Calculated properties

PtCo2Al6 (P4/mmm) (at 2 GPa) was studied in GGA-PBE, where its relative volume variation equals -1.566 %.

Within vdW-DF-C09, SnBi4Te7 (P-3m1) (+1.2% biaxial strain in the (0001) plane) (remark: doubtful: the gap is so narrow that the bands may be inverted) is found to have an electron effective mass of 0.11 m_e.

Within GGA-PBE, GeSiC$_2$ (P-4m2) ((001)-plane biaxial strain: -0.75%) is found to have an electron effective mass of 0.31 m_e.

An isolated sheet of Bi$_3$AsSe$_6$ (+4.8% uniaxial strain along the shortest lattice vector, other dimensions fixed) was studied in GGA-PBE (remark: doubtful), where its ionization potential (IP) equals 5.93 eV.

InS (I4/mcm) (+1.5% uniaxial strain along [110]) was studied in r²SCAN, where its mean atomic volume equals 25.8 Å³ per atom. In experiments on unstrained InS (Pnnm), the volume is 23.29 Å³/atom (diffraction).

Within LDA, zinc-blende HgTe is found to have a polycrystalline longitudinal elastic wave velocity v$_l$ of 2.871 km s⁻¹, a polycrystalline shear wave velocity of 1.351 km s⁻¹ and a Debye temperature from elastic constants of 140.9 K. Measurements on it find a longitudinal speed of sound of 2.76 km/s (298 K) and a Debye temperature of 147 K.

AlB$_3$Sb$_4$ (C2/m) was studied in rVV10, where its mean atomic volume equals 21.5 Å³ per atom.

Hf$_3$VO$_8$ (Immm) was studied in PET-OMat-S (machine-learned potential), where its min. optical phonon freq. at Γ (imag. as negative) equals 51.04 cm⁻¹.

Within GGA-PBEsol, HfZr$_2$TiO$_8$ (C222) ((001)-plane biaxial strain: +3%) is found to have a strain energy per atom of 13.06 meV atom⁻¹ and a mean biaxial stress (tension positive) of 5.374 GPa.

Within GGA-PBEsol, CrTiHfN$_3$ (Imm2) is found to have a distance from hafnium to the furthest atom in its first coordination sphere of 2.206 Å.

An isolated sheet of MgSnS$_2$ (+1% uniaxial strain along the shortest lattice vector) was studied in GGA-PBE (remark: doubtful), where its directionally averaged hole effective mass (harmonic mean) equals 1.469 m_e.

SnSSe (C2/m) was studied in PBE+D3(BJ), where its E$_{rel}$ (reference: Cm ordering, 50% unlike pairs) equals -3.323 meV atom⁻¹.

An isolated sheet of CaPb$_3$I$_8$ was studied in RPBE, where its min. optical phonon freq. at Γ (imag. as negative) equals 24.97 cm⁻¹.

Tb$_3$Mn$_6$GeSi$_2$ (P6$_3$/mmc) was studied in GGA-PBE, where its mean atomic volume equals 16.3 Å³ per atom.

Within PET-OMAD-S (machine-learned potential), Li$_4$Rh$_2$HgSi (R3m) is found to have a formation energy per atom of -0.42 eV per atom.

CdZn$_4$S$_5$ (R3m) was studied in LDA, where its directionally averaged hole effective mass (harmonic mean) equals 0.522 m_e.

WGe (Pmma) was studied in r²SCAN, where its electronic density of states near the Fermi level (within about 0.2 eV) equals 0.890 states/eV per atom.

HfSiC2 (R3m) was studied in GW (G0W0@PBE), where its calculated min. direct gap equals 1.725 eV.

MnFeNi$_6$ (P4/mmm) ((001)-plane biaxial strain: -1%) was studied in GGA-PBEsol, where its mean atomic volume equals 10.6 Å³ per atom.

Within GGA-PBEsol, PbCdS$_2$ (Amm2) (remark: doubtful: it includes the strain energy of another functional's geometry) is found to have a formation energy per atom of -0.40 eV per atom.

Within vdW-DF-C09, Zr$_5$AlSiC$_3$ (R3m) is found to have an electronic density of states near the Fermi level (within about 0.2 eV) of 0.326 states/eV per atom.

TiMoN$_2$ (P6$_3$/mmc) (P = 16 GPa) was studied in WC, where its calculated band gap equals 0.00 eV.

Within revPBE, CdZnO$_2$ (P3m1) ((0001)-plane biaxial strain: +1.5%) is found to have a strain energy per atom of 3.051 meV atom⁻¹ and a mean biaxial stress (tension positive) of 1.963 GPa.

Within HSE06@PBE, Mo4S5Se3 (Pm) (+1.6% biaxial strain in the (001) plane) is found to have a calculated min. direct gap of 1.703 eV.